{"compound": "Ba1 La2 O5 Zn1", "space_group": "#140", "system": "gap: HSE06, wavelength: 589, thickness: 500", "method": "DFT (r2SCAN)", "calculated Kane energy at the minimum direct band gap [eV]": 0.06}
{"compound": "Y3P2Te", "space_group": "P-3m1", "method": "DFT (r2SCAN)", "mean atomic volume [Å³/atom]": 25}
{"compound": "Ir1 O1 Y3", "space_group": "#63", "system": "temperature: 1200", "method": "PET-MAD, by classical dynamics at 300 K", "linear CTE at 300 K (MD, universal potential) [ppm/K]": 14.1}
{"compound": "In6 Sn7", "space_group": "#166", "system": "(10-11)-oriented surface", "method": "RPBE", "workfunction [eV]": 3.8}
{"compound": "Li2 Se3 Sn2", "space_group": "#12", "method": "the study of doping limits (r2SCAN+rVV10, against HSE06's band edges)", "CBM energy minus n-type Fermi-level pinning energy [eV]": 0.259, "p-type doping limit above the VBM [eV]": -0.44}
{"compound": "Ba16 Cr1 Mn7 O32", "space_group": "#12", "method": "r2SCAN+U", "G-modulus [GPa]": 46, "modulus of elasticity [GPa]": 121}
{"compound": "Nb5Mo", "space_group": "P4/mmm", "method": "r2SCAN+rVV10", "remark": "56% if the elements aren't told apart", "dominant facet family's share of the equilibrium crystal shape (ECS) area [%]": 36.5}
{"compound": "Hf2 Te3", "space_group": "#148", "system": "(2-1-13)-oriented surface", "method": "DFT (r2SCAN)", "surface energy [J m⁻²]": 0.6}
{"compound": "thortveitite-type Ca2As2O7", "method": "an optimally tuned hybrid with spin-orbit coupling", "calculated bandgap energy [eV]": 7.3}
{"compound": "Al1 Cd1 In1 O4", "space_group": "#74", "method": "hybrid DFT (HSE06)", "calculated direct band gap [eV]": 3.06}
{"compound": "L21 Ni2NbAl", "method": "DFT (r2SCAN)", "G-modulus [GPa]": 61, "modulus of elasticity [GPa]": 165}
{"compound": "Ga2Al4O8(O2)", "space_group": "Pnnm", "system": "Mg on Al's site", "method": "the study of a defect in DD-RSH-CAM (with r2SCAN's lattice and size correction)", "depth of the defect donor level below the conduction band edge (DD-RSH-CAM functional) [eV]": 6.24, "defect acceptor level above the VBM (DD-RSH-CAM) [eV]": 3.18, "depth of the deepest CTL from the closest band edge (DD-RSH-CAM functional) [eV]": 3.18}
{"compound": "Pb1 Sn1 Te2", "space_group": "#166", "method": "hybrid DFT (HSE06)", "calculated direct band gap [eV]": 0.66, "calculated band gap in the presence of spin-orbit coupling [eV]": 0.06}
{"compound": "Fe12CoGe3", "space_group": "Pm-3m", "method": "DFT (r2SCAN)", "bulk elastic modulus [GPa]": 160}
{"compound": "α-Sc", "system": "(0001)-oriented surface", "method": "DFT (r2SCAN)", "surface energy [J m⁻²]": 1.4}
{"compound": "C3 Ca2 K2 O9", "space_group": "#146", "method": "r2SCAN+rVV10", "ΔE_f [eV/atom]": -2.3}
{"compound": "BiAsO4", "space_group": "I41/a", "system": "neutral O vacancy, O-rich", "method": "DFT (r2SCAN)", "formation energy E_f [eV]": 2.4}
{"compound": "S1 Zr3", "space_group": "#86", "method": "r2SCAN+rVV10", "G-modulus [GPa]": 63, "modulus of elasticity [GPa]": 162}
{"compound": "Al1 O8 Rb1 W2", "space_group": "#164", "method": "r2SCAN+U", "density [g/cm^3]": 5.01, "formation energy ΔE_cp relative to the most competing phases [meV atom⁻¹]": 22}
{"compound": "Ce1 Rb1 Te2", "space_group": "#166", "method": "r2SCAN+rVV10", "elongation of the Wulff shape": 1, "flatness of the Wulff construction": 1.01, "weighted surface energy of the Wulff shape [J m⁻²]": 0.39, "nanoparticle formation energy (size 5 nm) [eV/atom]": -1.526}
{"compound": "C1 F5 N1 O1 S1", "space_group": "#2", "method": "DD-r2SCANH", "calculated bandgap energy [eV]": 9.7}
{"compound": "Al1 Pt4 Si3 Y2", "space_group": "#115", "system": "(1 0 1)-oriented surface", "method": "DFT (r2SCAN)", "surface energy [J m⁻²]": 1.6}
{"compound": "InTi4N3", "space_group": "P63/mmc", "method": "DFT (r2SCAN)", "density [g/cm^3]": 6.12, "formation energy ΔE_cp relative to the most competing phases [meV atom⁻¹]": -14, "E_coh [eV/atom]": 6.03, "DOS at the Fermi level [per eV per atom]": 0.23}
{"compound": "Ac1 Au4 Mg6", "space_group": "#187", "system": "neutral vacancy on the magnesium sublattice (V_Mg), under magnesium-rich conditions", "method": "DFT (r2SCAN)", "formation energy E_f [eV]": 1.3}
{"compound": "Ba7 Na1 Nb4 O24 V4", "space_group": "#8", "method": "hybrid DFT (HSE06)", "largest atomic magnetic moment [μB]": 1.50, "saturation magnetic polarisation J_s [T]": 0.07, "E(lowest non-FM order) − E(FM) [meV per magnetic atom]": -20}
{"compound": "Mo3 Se8 W1", "space_group": "#187", "system": "titanium-for-tungsten substitution (Ti_W)", "method": "r2SCAN+rVV10, against HSE06's band edges", "acceptor ionization energy [eV]": 0.31, "deepest defect level measured from the nearest band edge [eV]": 0.59}
{"compound": "Hf1 O4 Sr2", "space_group": "#138", "system": "fluorine-for-oxygen substitution (F_O)", "method": "the study of a defect (r2SCAN, against HSE06's band edges)", "defect formation energy for a midgap Fermi level, minimized over the allowed atomic chemical potentials [eV]": -1.25, "defect formation energy E_f (most stable site, E_F at mid-gap, growth conditions favoring the defect) [eV]": -1.25}
{"compound": "Pt1 Se4", "space_group": "#14", "system": "(1 0 0)-oriented surface", "method": "RPBE", "DFT-RPBE OH adsorption energy [eV]": 1.48, "DFT-RPBE OOH adsorption energy [eV]": 4.83, "E_ads(OH) − E_ads(OOH) (RPBE) [eV]": -3.345}
{"compound": "B33 HfPt", "method": "DFT (r2SCAN)", "mean atomic volume [Å³/atom]": 19, "lab value": "HfPt (Pm-3m): volume = 16.85 Å³/atom (diffraction)"}
{"compound": "Ac4 I1 Ir2", "space_group": "#166", "method": "r2SCAN+D4", "magnetic moment per atom [Bohr magnetons per atom]": 0.0}
{"compound": "Ag2 Mg1 Zn1", "space_group": "#225", "method": "r2SCAN+rVV10", "bulk elastic modulus [GPa]": 93}
{"compound": "Cr2 F5", "space_group": "#15", "method": "hybrid DFT (HSE06)", "calculated bandgap energy [eV]": 2.6}